At the PBEsol level, PtCdAl$_2$ (P-3m1, trigonal) shows a density of 7.612 g/cm³, a mean distance to the nearest neighbour of 2.565 Å, a lattice constant a of 4.107 Å, a lattice constant c of 5.397 Å and a mean distance from the Cd site to its 8 nearest neighbours of 2.927 Å.
At the PBEsol level, ZrSi$_3$O$_8$ (Cmmm, orthorhombic) shows a density of 4.646 g/cm³, a mean distance to the nearest neighbour of 1.813 Å, a lattice constant a of 6.023 Å, a lattice constant b of 6.300 Å, a lattice constant c of 5.718 Å and a mean distance from the Si site to its 6 nearest neighbours of 1.820 Å.
At the LDA level, CsAsF$_6$ (R-3, rhombohedral) shows a density of 4.434 g/cm³, a mean distance to the nearest neighbour of 1.903 Å, a lattice constant a of 7.415 Å, a lattice constant c of 7.594 Å and a mean distance from the As site to its 6 nearest neighbours of 1.750 Å. Experimentally, it has a = 7.723 Å (single crystal, single-crystal X-ray diffraction).
According to PBE, Ba2AlVS6 (P4/mmm) has a density of 4.140 g/cm³, a mean distance to the nearest neighbour of 2.563 Å, a lattice constant a of 4.767 Å, a lattice constant c of 9.621 Å and a mean distance from the S site to its first shell of neighbours of 2.375 Å.
According to r2SCAN, pyrite-type HAlO$_2$ (+1.6% uniaxial strain parallel to [001]) has a density of 3.669 g/cm³, a mean distance to the nearest neighbour of 1.372 Å, a shortest distance from O to its first shell of neighbours of 1.182 Å, a longest distance from O to its first shell of neighbours of 1.182 Å and a mean transverse strain of -0.300 %. Measurements on unstrained HAlO2 (diaspore, α, Pnma) find a density of 3400 kg/m³ (298 K).
At the PBE level, Ba$_2$SrSn$_3$O$_9$ (P-3m1, trigonal) shows a density of 6.616 g/cm³, a mean distance to the nearest neighbour of 2.249 Å, a lattice constant a of 5.890 Å, a lattice constant c of 7.205 Å and a mean distance from the Sn site to its 3 nearest neighbours of 2.080 Å.
According to PBEsol, MnFe$_3$N (Pm-3m, cubic) (-1% uniaxial strain parallel to [110]) has a density of 7.452 g/cm³, a mean distance to the nearest neighbour of 2.025 Å, a shortest distance from N to its first shell of neighbours of 1.873 Å, a longest distance from N to its first shell of neighbours of 1.877 Å and a mean transverse strain of 0.417 %.
According to PBE, Hg2SeTe (Amm2) has a density of 8.695 g/cm³, a lattice constant a of 5.602 Å, a lattice constant b of 5.848 Å, a lattice constant c of 7.086 Å and a mean distance from the Hg site to its 5 nearest neighbours of 2.931 Å.
According to PBEsol, HfPbSiGeO$_8$ (Imm2, orthorhombic) has a density of 7.832 g/cm³, a mean distance to the nearest neighbour of 1.873 Å, a lattice constant a of 6.510 Å, a lattice constant b of 6.601 Å, a lattice constant c of 6.063 Å and a mean distance from the Pb site to its 6 nearest neighbours of 2.147 Å.
According to PBE, Mg$_5$S$_3$Se$_2$ (R3m, rhombohedral) has a density of 2.543 g/cm³, a mean distance to the nearest neighbour of 2.489 Å, a lattice constant a of 4.107 Å, a lattice constant c of 50.39 Å and a mean distance from the Mg site to its 4 nearest neighbours of 2.517 Å.
According to PBEsol, MnPt$_3$ (P4/mmm, tetragonal) (remark: not the ground state) has a density of 18.26 g/cm³, a mean distance to the nearest neighbour of 2.738 Å, a lattice constant a of 3.871 Å, a lattice constant c of 3.884 Å and a mean distance from the Mn site to its 12 nearest neighbours of 2.741 Å.
According to r2SCAN, FeSi-type OsSi has a density of 13.41 g/cm³, a mean distance to the nearest neighbour of 2.376 Å, a lattice constant a of 4.765 Å and a mean distance from the Os site to its 13 nearest neighbours of 2.728 Å. Experimentally, it has a density of 13.71 g/cm³ (FeSi type) and a = 4.729 Å (cubic FeSi type, 300 K).